{"formula": "Sc2Cl3 (scandium sesquichloride)", "sg": "C2/m", "xc": "r2SCAN+rVV10", "ε(0)": 10.5}
{"formula": "Na4SiO4 (sodium orthosilicate)", "sg": "P-1", "xc": "r2SCAN meta-GGA", "ε(0)": 6.2}
{"formula": "TlAlSe2", "sg": "I4/mcm", "xc": "r2SCAN+rVV10", "ε(0)": 28.4}
{"formula": "Sr2HfZrO6", "sg": "P21/c", "xc": "r2SCAN meta-GGA", "ε(0)": 32.6}
{"formula": "Li3AlF6 (lithium hexafluoroaluminate)", "sg": "R-3", "xc": "DFT (PBEsol)", "ε(0)": 8.3}
{"formula": "Na5TaO5", "sg": "C2/c", "xc": "r2SCAN meta-GGA", "ε(0)": 7.0}
{"formula": "Li2Si7O15", "sg": "Aem2", "xc": "r2SCAN+rVV10", "ε(0)": 4.2}
{"formula": "BaSnF6 (barium hexafluorostannate)", "sg": "R-3", "xc": "r2SCAN meta-GGA", "ε(0)": 8.6}
{"formula": "K2LaYO4", "sg": "C2/m", "xc": "r2SCAN meta-GGA", "ε(0)": 15.7}
{"formula": "YSeF (yttrium fluoroselenide)", "sg": "Pmmn", "xc": "r2SCAN+D4", "ε(0)": 10.4}
{"formula": "MgZrRhTl", "sg": "F-43m", "xc": "r2SCAN+rVV10", "ε(0)": 39.0}
{"formula": "double perovskite tricalcium tungstate", "xc": "r2SCAN meta-GGA", "ε(0)": 23.9, "experiment": "static permittivity 15.3 (polycrystal, microwave dielectric measurement)"}
{"formula": "ordered TlI1.5Br0.5", "sg": "P4/mmm", "xc": "r2SCAN+rVV10", "ε(0)": 23.1}
{"formula": "KBrO3 (potassium bromate)", "sg": "R3m", "xc": "HSE06 hybrid DFT", "ε(0)": 6.3, "experiment": "static permittivity 7.3 (298 K, at 2 MHz)"}
{"formula": "Hf3Cl10", "sg": "C2/m", "xc": "r2SCAN+rVV10", "ε(0)": 8.3}
{"formula": "ScSF", "sg": "Pmmn", "xc": "r2SCAN+D4", "ε(0)": 12.5}